Simulation summary

* BaEuIrZn6 in P3m1, using the BaCaIrZn6 cell parameters: HISS calculated E_gap 0.00 eV
* tellurite (TeO2): EV93 calculated E_gap 2.63 eV; vs measured: optical gap 3.7 eV (optical absorption)
* S in P21/c, ε_biax = -3.6% in the (100) plane, all other strains zero: r2SCAN+D3(BJ) calculated E_gap 2.38 eV; vs measured: unstrained S (Fddd): band gap 2.6 eV (300 K)
* AuSn in R-3m: WC calculated E_gap 0.00 eV; vs measured: AuSn (B8_1, P63/mmc): band gap 0 eV (a metal, no gap)
* ScCuS2 in R-3m: HSE06 hybrid DFT calculated E_gap 2.40 eV; vs measured: ScCuS2 (P3m1): band gap 2.05 eV (powder, diffuse reflection spectroscopy)
* La2Mn3ZnSi4 in P-4m2, ferromagnetic configuration: DFT (PBEsol) calculated E_gap 0.00 eV
* double perovskite MgLa2GeO6: evGW0@PBEsol calculated E_gap 7.84 eV
* AuGaS2 in P42/m: HSE06 hybrid DFT calculated E_gap 4.10 eV